Simulation summary

* AgAlCu2Ni12 [No. 2]: EAM (force field) arithmetic mean of the Voigt and Reuss shear moduli 57.01 GPa, E_VRH 149.7 GPa, highest zone-center phonon frequency of the computed cell 332.8 1/cm, mixing enthalpy with respect to C2/m Ni6AgCu and C2/m Ni6AlCu -0.279 meV/atom, VRH Poisson's ratio 0.313, polycrystalline longitudinal sound velocity 4.951 km s⁻¹
* GeNiPd [No. 129], Bi_Pd defect, 1 in every 8 substituted: DFT-HSE06 electronic density of states near the Fermi level (within about 0.4 eV) 0.302 states/eV per atom
* CoTa3 [No. 223], Mn_Ta defect, 1 in every 24 substituted: DFT-r2SCAN (remark: doubtful) electronic density of states near the Fermi level (within about 0.4 eV) 0.692 states/eV per atom, near-EF spin polarization 2.33 %, M_tot per cell 2.425 Bohr magnetons, largest local magnetic moment (spin contribution) 2.785 Bohr magnetons
* Hf4Pd3Rh [No. 6], Ni_Pd defect (site 2 of 3), 1 in every 12 substituted: r²SCAN+rVV10 (remark: doubtful: it includes the strain energy of another functional's geometry) substitution energy E_sub 0.52 eV
* CMgNb2 [No. 8]: DFT-PBEsol (remark: doubtful: it relaxed to a cell whose proportions differ from the given one's by over 8%) C33 206.7 GPa, C44 67.73 GPa, VRH Poisson's ratio 0.262, polycrystalline longitudinal sound velocity 6.230 km s⁻¹, transverse elastic wave velocity in the polycrystal 3.538 km s⁻¹, Debye temperature derived from elastic moduli 467.4 K
* CuGaZr4 [No. 97], Cu_Zr (q = 0) defect, 24-atom simulation cell: HSE12s electronic density of states near the Fermi level (within about 0.4 eV) 0.768 states/eV per atom
* Rh, (0001)-oriented film, about 13 Å thick, with ruthenium in place of the outermost rhodium: DFT-HSE06 calculated E_gap 0.00 eV
* YNbIr2Sb2 [Pmn21]: DFT-PBEsol transverse elastic wave velocity in the polycrystal 2.489 km s⁻¹, Debye temperature derived from elastic moduli 299.9 K
* Cu3Au-type MgPt3, (311) facet, 10.6 Å thin film: HISS WF 4.73 eV
* Nb2Pd5Ru [No. 55], N_i (q = 0) defect, 32-atom simulation cell: DFT-HSE06 electronic density of states near the Fermi level (within about 0.4 eV) 0.314 states/eV per atom
* HfMgSc2 [No. 166], (10-10) facet, 5.5 Å thin film: DFT-PBEsol electronic density of states near the Fermi level (within about 0.2 eV) 1.488 states/eV per atom
* BCo6GeSi [No. 174]: SevenNet-0 (machine-learned potential) (remark: doubtful: it relaxed to a cell whose proportions differ from the given one's by over 8%) transverse elastic wave velocity in the polycrystal 2.981 km s⁻¹, Debye temperature derived from elastic moduli 455.9 K
* AuScZn [No. 189]: PET-MAD-S 1.6 (machine-learned potential) volume per atom 18.0 Å³ per atom
* AlBBaF2O3 [No. 176], Al_Ba (q = 0) defect, 48-atom simulation cell: DFT-PBEsol calculated largest spacing between adjacent energy levels near the Fermi level 2.695 eV, calculated ε(lowest unoccupied) − ε(highest occupied) 1.489 eV [expt.: undoped AlBBaF2O3 (P-62c): optical gap = 7.52 eV (UV absorption edge)]
* Co2Ir3W, (110)-oriented film, thickness: approx. 8 Å, indexing: ordered cell, substitution: Cu for outermost Co: HISS calculated E_gap 0.00 eV
* CHf3N2Zr [No. 160]: DFT-HSE06 electronic density of states near the Fermi level (within about 0.4 eV) 0.382 states/eV per atom
* CdClI, two-dimensional crystal: DFT (LDA) electron affinity χ 3.42 eV
* AgAl6PtRu [No. 99]: DFT-r2SCAN length of lattice vector a 4.313 angstrom, lattice parameter c 8.558 angstrom, crystal density 5.902 g/cm3, mean nearest-neighbour (NN) spacing 2.549 angstrom, mean interatomic distance between silver and its 10 nearest neighbouring atoms 2.684 angstrom
* Bi2Se2Te [No. 71], (100) facet, 10.6 Å thin film: DFT-HSE06 calculated E_gap 0.81 eV [expt.: bulk Bi2Se2Te (alloy, R-3m): band gap = 0.25 eV (ARPES at 10-80 K)]
* Ag2Al3La2 [No. 12], Si_Al defect (5-fold site), 1 in every 12 substituted: DFT-r2SCAN substitution energy E_sub -0.19 eV
* CoMn2O6 [No. 12], two-dimensional crystal, 2-layer slab: HSEsol (remark: not the ground state) calculated E_gap 2.56 eV
* As8P3SbTa6 [No. 8], large pair separation: DFT-HSE06 electronic density of states near the Fermi level (within about 0.4 eV) 0.094 states/eV per atom
* Na2O4U [No. 55], Sr_Na defect, 1 in every 8 substituted: DD-RSH-CAM M_tot per cell 1 Bohr magnetons
* FSe2 [No. 1]: r²SCAN+D3(BJ) E_form -0.66 eV atom⁻¹
* CoMgRuTa [No. 216], Ni_Co defect, 1 in every 8 substituted: MS0 (remark: doubtful: it includes the strain energy of another functional's geometry) substitution energy E_sub 0.40 eV
* Ga3P2As [C2/m], (100) surface, 11.8 Å film: DFT-HSE06 (remark: doubtful: it includes the strain energy of another functional's geometry) E_surf 0.74 J/m²
* GeSi6C [Amm2], neutral Si vacancy (next to 1 C), 64-atom cell, from the pure elements: mBEEF (remark: doubtful: it includes the strain energy of another functional's geometry) ΔEf 2.57 eV
* Be2HgZnTe4 [P3m1]: DFT-PBEsol E_form -0.24 eV atom⁻¹
* Au3Cu5Sn8 [No. 156], V_Cu (q = 0) defect (site 4 of 5), 48-atom simulation cell: DFT-r2SCAN mean outward displacement of first-shell atoms from the defect site -0.072 angstrom, maximum change in position of a host atom 0.105 angstrom
* Al4As3InP2 [No. 119], Zn_In defect, 1 in every 5 substituted: DFT-HSE06 substitution energy E_sub 0.83 eV
* AsGa6N4P [No. 156], Sn_Ga defect (site 5 of 6), 1 in every 18 substituted: DFT-r2SCAN substitution energy E_sub 1.84 eV
* SrPd2Al [Pmmn], (010) surface, 3.4 Å film: mBEEF (remark: doubtful: it includes the strain energy of another functional's geometry) E_surf 1.20 J/m²